Calculated properties

BaPt (space group P6_3/mmc) by DFT (PBEsol) → cell volume per atom 29.2 Å^3/atom [experimental value: volume = 30.01 Å³/atom (293 K, diffraction)]
Cu3GeSe4 (space group I-42m), (111) surface by r2SCAN+rVV10 → E_surf 0.66 J/m²
CoIr3 (space group I4/mmm) by DFT (PBEsol) → site magnetic moment (max.) 1.02 Bohr magnetons, magnetization 0.00 T, Fermi-level spin polarization magnitude 0.00 %, energy advantage of parallel spin alignment over the best alternative arrangement -4 meV per magnetic atom
Li2InAlTe4 (space group I-4) by r2SCAN+rVV10 → a-axis lattice thermal conductivity at 300 K (r2SCAN, phonon BTE) 3.98 W m⁻¹ K⁻¹, lattice contribution to the thermal conductivity along b at 300 K (Boltzmann transport, r2SCAN meta-GGA) 3.98 W m⁻¹ K⁻¹, lattice thermal conductivity along the c axis at 300 K (BTE, r2SCAN) 5.33 W m⁻¹ K⁻¹, mean free path above which phonons carry half of the heat at 300 K (Boltzmann transport, r²SCAN) 98.1 nm, r2SCAN-BTE orientationally averaged lattice thermal conductivity at 300 K in the isotopically pure limit 4.53 W m⁻¹ K⁻¹, Γ_4ph/Γ_total of heat-carrying phonons at 300 K (r2SCAN, BTE) 17.3 %
CaZn7O8 (space group P3m1), (11-20) surface by r2SCAN meta-GGA → ionization energy 5.55 eV
Cs3Au3As2 (space group R-3m) by r2SCAN+rVV10 → net magnetic moment μ 0.00 μB per atom
Cr2GaC MAX phase (space group P63/mmc), no spin by r2SCAN meta-GGA → mass density 7.08 g/cm^3, crystal binding energy relative to isolated atoms 4.37 eV/atom, total density of states (TDOS) at EF 0.693 per eV per atom [experimental value: Cr2GaC (P63/mmc): density = 6.81 g/cm³ (theoretical density from lattice parameters)]
Cd2TeO5 (space group C2/c) by r2SCAN, harmonic → r2SCAN frequency of the lowest optical mode at Γ (negative values denote imaginary frequencies) 43 cm-1, r2SCAN maximum zone-center phonon frequency without the nonanalytic correction 771 cm-1, r2SCAN minimum phonon frequency ω_min over cell-doubling modes (< 0 if imaginary) -21 cm-1, max. imag. phonon freq. (r2SCAN, listed as negative, 0 if none) -21 cm-1, maximum phonon frequency (r2SCAN) 773 cm-1
Zr6Sn2O (space group P4/mnc), (110) surface by r2SCAN meta-GGA → E_surf 1.57 J/m²
CoAl3O6 (space group R3) by r2SCAN meta-GGA → cell volume per atom 8.5 Å^3/atom
FeRh4Ga3 (space group P4/mmm) by r2SCAN, for the best-conducting or the mean polarisation (remark: above a zero of ε1 at 0.43 eV that is too damped to count) → lowest plasmon energy for the most conductive or the average polarisation 19.17 eV
β-GaAlO3 by HSE06 hybrid DFT → calculated minimum direct band gap 5.55 eV [experimental value: GaAlO3 (alloy, R-3c): band gap = 6.45 eV (film, XPS energy-loss onset)]
Zn8Te7S (space group F-43m) by a calculation of effective masses (r2SCAN on HSE06's structure, without spin-orbit coupling) → splitting between the spin-up and spin-down conduction band minima 0.00 eV, vertical energy gap from the conduction band edge to the next band up 1.12 eV, minimum energy spacing between the highest and second-highest valence bands near the band edge 0.00 eV, mh* along the lightest direction 0.54 mₑ, largest principal effective mass of holes 0.54 mₑ, splitting between the spin-up and spin-down valence band maxima 0.00 eV
Ba6Ni5O15 (space group R32) by r2SCAN meta-GGA → calculated minimum direct band gap 0.75 eV, calculated Eg (with SOC) 0.71 eV
CsTbS2 (space group P6_3/mmc) by r2SCAN meta-GGA → elastic shear modulus 27 GPa, elastic modulus (E) 67 GPa
Y3Ga3Si (space group Imm2) by r2SCAN meta-GGA (remark: the magnetic order is undecided) → net magnetic moment μ 0.10 μB per atom